First-principles data

gallium monochloride in C2/m
functional: rVV10
average volume per atom: 27.3 A^3/atom

NbRuNiCu in Pmmm
functional: r²SCAN
formation energy from the elements: -0.17 eV per atom

titanium telluride Ti$_2$Te in P6$_3$/mmc
functional: r²SCAN
near-Fermi-level density of states (DOS, window half-width ≈ 0.2 eV): 0.720 states/eV per atom

RbKNaBi intermetallic in F$\bar{4}$3m
functional: PBE0
theoretical band gap: 1.16 eV

cubic BaF2 in Fm-3m, -1.6% biaxial strain in the (110) plane
functional: GGA-PBEsol
remark: without LO-TO splitting
highest phonon wavenumber at q = 0 (without LO–TO splitting): 255 cm^-1
experimental value: unstrained BaF2 (fluorite, Fm-3m): highest zone-centre phonon = 240.9 cm⁻¹ (single crystal, 300 K, Raman spectroscopy)

Al$_3$BP$_4$ in Cm
functional: r²SCAN
average volume per atom: 18.2 A^3/atom

CdMg3ZnS2Te3 in Cm, -1.6% biaxial strain in the (001) plane
functional: r²SCAN
remark: without LO-TO splitting
highest phonon wavenumber at q = 0 (without LO–TO splitting): 353 cm^-1

MnHgS2 in P3m1, on the lattice of CdHgS2
functional: HSE
average nearest-neighbor distance ⟨d$_{NN}$⟩: 2.534 Å
⟨d⟩ from the Mn site to its 4 NNs: 2.522 Å

hcp hafnium, biaxially strained by -0.5% in the (10$\bar{1}$0) plane
functional: r²SCAN
average volume per atom: 22.2 A^3/atom
experimental value: unstrained Hf (P63/mmc): volume = 22.35 Å³/atom (diffraction)

yttrium silver silicide YAgSi in P$\bar{6}$m2
functional: GGA-PBEsol
theoretical density: 6.351 g/cm^3
average nearest-neighbor distance ⟨d$_{NN}$⟩: 2.707 Å
lattice parameter along the a axis: 4.359 Å
cell length c: 3.572 Å
⟨d⟩ from the Ag site to its 3 NNs: 2.517 Å

Lu$_2$OSeF$_2$ in R$\bar{3}$m, biaxially strained by +1% in the (11$\bar{2}$0) plane
functional: SevenNet-l3i5 (machine-learned potential)
average volume per atom: 15.0 A^3/atom

NbNiSi2 in P4/nmm
functional: PBEsol+SOC
near-Fermi-level density of states (DOS, window half-width ≈ 0.2 eV): 0.698 states/eV per atom
largest atomic spin magnetic moment: 0.137 Bohr magnetons
largest magnitude of the atomic orbital moment μ$_L$: 0.013 Bohr magnetons